Simulation summary

With DFT-LDA, we obtain for Ga4TeSe3 (space group P63mc) (+1% uniaxial strain along [1-100]) a computed smallest valence-to-conduction band gap at the same k-point of 0.302 eV. Calculations on Ga1 N5 Sc4 (space group I-4m2, No. 119) with HSE yield a computed smallest valence-to-conduction band gap at the same k-point of 3.479 eV. With DD-r2SCANH, we obtain for C14H14Cl2N2O4Pt (space group C2/c, No. 15) (at 1.5 GPa) a computed smallest valence-to-conduction band gap at the same k-point of 4.877 eV. With HSE12, we obtain for Al2 Cu1 P1 Se2 (space group I-4m2, No. 119) (same cell size and shape as CuAl2PTe2) a computed smallest valence-to-conduction band gap at the same k-point of 2.017 eV. With GGA-PBEsol, we obtain for BaNiO2 (space group Cmcm) (+2.4% biaxial strain in the (100) plane, other dimensions held) a computed smallest valence-to-conduction band gap at the same k-point of 0.541 eV. Calculations on Se (elemental selenium) (space group C222_1, No. 20) (under uniaxial strain of -2% in the [010] direction) with HSE06+D3(BJ) yield a computed smallest valence-to-conduction band gap at the same k-point of 2.089 eV and a directional harmonic mean hole mass ⟨1/m_h*⟩⁻¹ of 0.817 m_0. Measurements on unstrained Se (P3221) find a smallest direct gap of 1.95 eV (at an unstated temperature). Measurements on unstrained Se (trigonal, P3121) find a hole mass of 1.4 m_e (density-of-states). With evGW0@r2SCAN, we obtain for AgCN (silver(I) cyanide) (space group R3m, No. 160) (ε_biax = -1% in the (11-20) plane) a computed smallest valence-to-conduction band gap at the same k-point of 6.463 eV. With r²SCAN, we obtain for CsNbN2 (space group Fd-3m) a computed smallest valence-to-conduction band gap at the same k-point of 2.012 eV. With DSH, we obtain for C6H3I3 (space group P2_12_12_1, No. 19) (at 4.5 GPa) a computed smallest valence-to-conduction band gap at the same k-point of 4.156 eV. Calculations on chrysene (C18H12) (at 2 GPa) with HSE06+D3 yield a computed smallest valence-to-conduction band gap at the same k-point of 3.095 eV and a directional harmonic mean hole mass ⟨1/m_h*⟩⁻¹ of 1.550 m_0. Experiment gives C18H12 (C2/c) at ambient pressure an optical gap of 3.3 eV (20 K, transmission EELS). Calculations on o-silicon monophosphide with CAM-B3LYP (remark: doubtful: the k-mesh, or the interpolation on it, may be too coarse) yield a computed smallest valence-to-conduction band gap at the same k-point of 5.719 eV. As measured, it has a band gap of 1.71 eV. With mTASK, we obtain for Cu1 S2 Y1 (space group C2/m, No. 12) a computed smallest valence-to-conduction band gap at the same k-point of 2.447 eV. With HSE, we obtain for Cu3AuS2 (space group R32) (+3% uniaxial strain along [0001]) a computed smallest valence-to-conduction band gap at the same k-point of 1.960 eV. Calculations on Mg1 O4 Sn3 (space group Amm2, No. 38) with HSE yield a computed smallest valence-to-conduction band gap at the same k-point of 2.934 eV. Calculations on K4 O5 W1 (space group I4, No. 79) (ε_biax = +1% in the (110) plane) with GGA-PBEsol yield a computed smallest valence-to-conduction band gap at the same k-point of 3.341 eV. With HSE, we obtain for Cd2 S1 Se1 (space group R-3m, No. 166) (+3% shear deformation between [1-100] and [11-20]) a computed smallest valence-to-conduction band gap at the same k-point of 0.721 eV, an energy relative to the unstrained structure of 2.112 meV atom⁻¹ and a shear stress of 1.039 GPa. Calculations on Al1 B1 Cu2 Se4 (space group I-4, No. 82) with r2SCAN0 yield a computed smallest valence-to-conduction band gap at the same k-point of 3.544 eV. With BEEF-vdW, we obtain for In2 Mg2 S3 Te2 (space group P-3m1, No. 164) a computed smallest valence-to-conduction band gap at the same k-point of 1.459 eV. With HSE06+D3(BJ), we obtain for ScSeF (space group C2/m) (on the lattice of InSeF) a computed smallest valence-to-conduction band gap at the same k-point of 3.523 eV. Calculations on CS2 (carbon bisulfide) (space group Pbcn, No. 60) with rVV10 yield a computed smallest valence-to-conduction band gap at the same k-point of 2.650 eV. Calculations on La2O2Te (space group I4/mmm) with HISS yield a computed smallest valence-to-conduction band gap at the same k-point of 3.409 eV. Calculations on TiSi2-type RuAl2 (under uniaxial strain of +2.4% in the [010] direction) with r²SCAN yield a computed smallest valence-to-conduction band gap at the same k-point of 1.317 eV. Calculations on Cd1 K2 Si1 Te4 (space group Fmm2, No. 42) (ε_biax = +0.75% in the (010) plane) with r2SCAN+rVV10 yield a computed smallest valence-to-conduction band gap at the same k-point of 1.126 eV. With LAK, we obtain for Hf2PtS2Se4 (space group Cm) (+2% uniaxial strain along [001]) a computed smallest valence-to-conduction band gap at the same k-point of 1.440 eV. Calculations on As3 Bi1 Se6 (space group P2_1/m, No. 11) (+1.5% (001) biaxial strain, out-of-plane dimension fixed) with evGW0@r2SCAN yield a computed smallest valence-to-conduction band gap at the same k-point of 1.170 eV. Calculations on Cl6 Hg1 Si1 (space group R-3, No. 148) with GGA-PBEsol yield a computed smallest valence-to-conduction band gap at the same k-point of 1.859 eV. With HSE, we obtain for pyrite-type zinc dioxide a computed smallest valence-to-conduction band gap at the same k-point of 4.534 eV. With SCAN+rVV10, we obtain for Ge1 Si3 (space group P-4m2, No. 115) a computed smallest valence-to-conduction band gap at the same k-point of 0.833 eV. Calculations on Cs2AgBiBr6 (caesium silver bismuth bromide) (space group Fm-3m, No. 225) (at 4.5 GPa) with DFT-LDA yield a computed smallest valence-to-conduction band gap at the same k-point of 2.192 eV. In the lab, Cs2AgBiBr6 (Fm-3m) shows a smallest direct gap of 2.5 eV (film, optical absorption). Calculations on C18H8N4O2 (space group P2_1/c, No. 14) (at 4 GPa) with HSE06+D3(BJ) yield a computed smallest valence-to-conduction band gap at the same k-point of 2.066 eV. Calculations on Mg3 S2 Te1 (space group P-3m1, No. 164) (under uniaxial strain of -3% in the [11-20] direction) with LAK yield a computed smallest valence-to-conduction band gap at the same k-point of 1.599 eV. Calculations on Sc2InGa2N5 (space group R3m) (at 1.5 GPa) with r²SCAN yield a computed smallest valence-to-conduction band gap at the same k-point of 1.742 eV.